In2Pd (space group I4/mcm) / PBEsol (remark: without LO-TO splitting) / highest-frequency Γ mode without LO–TO splitting: 208 cm-1
MgO2Zn (space group P-4m2), (001) in-plane biaxial strain of -3% / LDA / calculated bandgap: 1.8 eV [lab value: MgO2Zn (alloy, P63mc): band gap 4.5 eV (film)]
GeTa (space group I41md) / PET-OMat-S (machine-learned potential) / lowest ω_opt(Γ) (< 0 if imaginary): 90.33 cm-1
SSeZr (space group P21/m) / PBEsol (remark: doubtful: it includes the strain energy of another functional's geometry) / relative total energy (P3m1 phase taken as zero): 1.52 meV per atom
NiRhCu8 (space group P2/m) / SevenNet-l3i5 (machine-learned potential) / lowest ω_opt(Γ) (< 0 if imaginary): 58.50 cm-1
O8Si3Sn (space group Pmmm) / r2SCAN / E_form: -2.4 eV per atom
AgCaCu (space group P4/nmm) / MACE-MPA-0 (machine-learned potential) / bulk modulus B: 44 GPa
2H-tungsten(IV) telluride / r²SCAN+rVV10 / average volume per atom: 26 Å^3/atom
RbYTe2 (space group P63/mmc) / PET-MAD-S 1.6 (machine-learned potential) / E_form: -1.7 eV per atom
zinc aluminum telluride (ZnAl2Te4) (space group P-42m) / HSE06 / calculated bandgap: 2.3 eV
In4NPSbAs (space group I-4) / PET-OMat-S (machine-learned potential) / Hill shear modulus: 28.27 GPa / aggregate Young's modulus Y (VRH): 72.91 GPa / elastic modulus C11: 85.00 GPa / elastic modulus C12: 45.37 GPa / elastic modulus C13: 45.44 GPa / elastic modulus C33: 77.43 GPa
BaAl3Si (space group I4mm), on the lattice of BaGa3Si / r2SCAN / electronic density of states near the Fermi level (within about 0.2 eV): 0.244 states/eV per atom / ħω_p (directional average): 4.392 eV / in-plane Drude plasma frequency: 5.109 eV / intraband plasma frequency ωp (E ∥ c): 2.384 eV / direction-averaged resistivity scaling figure of merit (ρ0λ): 21.98 10⁻¹⁶ Ω m² / in-plane ρλ product: 17.05 10⁻¹⁶ Ω m²
wurtzite beryllium selenide / HSE06 / calculated bandgap: 4.2 eV [lab value: BeSe (F-43m): band gap 4.2 eV]
InN2Sc (space group Pmmm) / r2SCAN (remark: doubtful) / me*: 0.36 m₀
AgGa4Ru2 (space group I4/mmm) / HSE06 / lowest ω_opt(Γ) (< 0 if imaginary): 36.96 cm-1
CuScTi4 (space group P4/mmm) / HSE03 / electronic density of states near the Fermi level (within about 0.2 eV): 0.495 states/eV per atom
As2CaSrZn (space group Cmc21), (100) in-plane biaxial strain of -0.8% / r2SCAN (remark: without LO-TO splitting) / highest-frequency Γ mode without LO–TO splitting: 261 cm-1
GeMg3P4Rb2 (space group C222) / r2SCAN / relative permittivity εr (electronic contribution, averaged over directions): 5.848 / mean long-wavelength refractive index: 2.418
Ga2MgNb (space group P4/mmm), fixed MgZrGa2 cell / PBEsol+DMFT / max. long-lived d moment (PM state): 0.192 μ_B / maximum equal-time d-shell moment: 1.745 μ_B / mass enhancement m*/m: 1.115
AsLa2O2 (space group I4/mmm), fixed Y2AsO2 cell / SevenNet-l3i5 (machine-learned potential) / lowest ω_opt(Γ) (< 0 if imaginary): 105.0 cm-1
NbNiSi (space group P63mc) / r2SCAN / electronic density of states near the Fermi level (within about 0.2 eV): 0.584 states/eV per atom / ħω_p (directional average): 2.483 eV / in-plane Drude plasma frequency: 1.563 eV / intraband plasma frequency ωp (E ∥ c): 3.689 eV / direction-averaged resistivity scaling figure of merit (ρ0λ): 20.07 10⁻¹⁶ Ω m² / in-plane ρλ product: 47.88 10⁻¹⁶ Ω m²
CaGaPtY (space group Amm2) / r²SCAN+SOC / electronic density of states near the Fermi level (within about 0.2 eV): 0.684 states/eV per atom / average Fermi velocity: 3.388 10⁵ m/s
CdMgTe2 (space group P-4m2), (001) in-plane biaxial strain of -1.5% / PET-MAD-S 1.6 (machine-learned potential) / strain energy: 1.664 meV per atom / ⟨σ∥⟩ (tension positive): -0.530 GPa
HfO4Pb (space group Pmmm), fixed HfSnO4 cell / HSE06 / calculated direct band gap: 2.525 eV
L10 AuCu / LDA+SOC / electronic density of states near the Fermi level (within about 0.2 eV): 0.297 states/eV per atom / average Fermi velocity: 9.125 10⁵ m/s
tantalum(IV) selenide (TaSe2) (space group R-3m), (0001) in-plane biaxial strain of +1% / rVV10 / electronic density of states near the Fermi level (within about 0.2 eV): 0.609 states/eV per atom / average Fermi velocity: 4.460 10⁵ m/s / strain energy: 1.990 meV per atom / ⟨σ∥⟩ (tension positive): 1.303 GPa
rhombohedral graphite (C) (space group R-3m), +3.38% shear strain between [1-100] and [11-20] / GFN1-xTB (tight binding) / lowest ω_opt(Γ) (< 0 if imaginary): 763.5 cm-1
AlNaSe2 (space group C2), +2.4% strain along [010], no Poisson relaxation / PBEsol (remark: without LO-TO splitting) / highest-frequency Γ mode without LO–TO splitting: 435 cm-1
LiLuNiSn (space group F-43m), (001) in-plane biaxial strain of +2% / SevenNet-l3i5 (machine-learned potential) / strain energy: 4.884 meV per atom / ⟨σ∥⟩ (tension positive): 2.327 GPa
Ba3Bi2 (space group P-3m1) / rev-vdW-DF2 / average volume per atom: 48 Å^3/atom
PtSnZr (space group F-43m), -3% [001] uniaxial strain / BEEF-vdW / strain energy: 8.974 meV per atom / uniaxial tensile stress (negative in compression): -4.381 GPa
AuInO4Ra2 (space group P4/mmm) / PBEsol+SOC / calculated direct band gap: 1.256 eV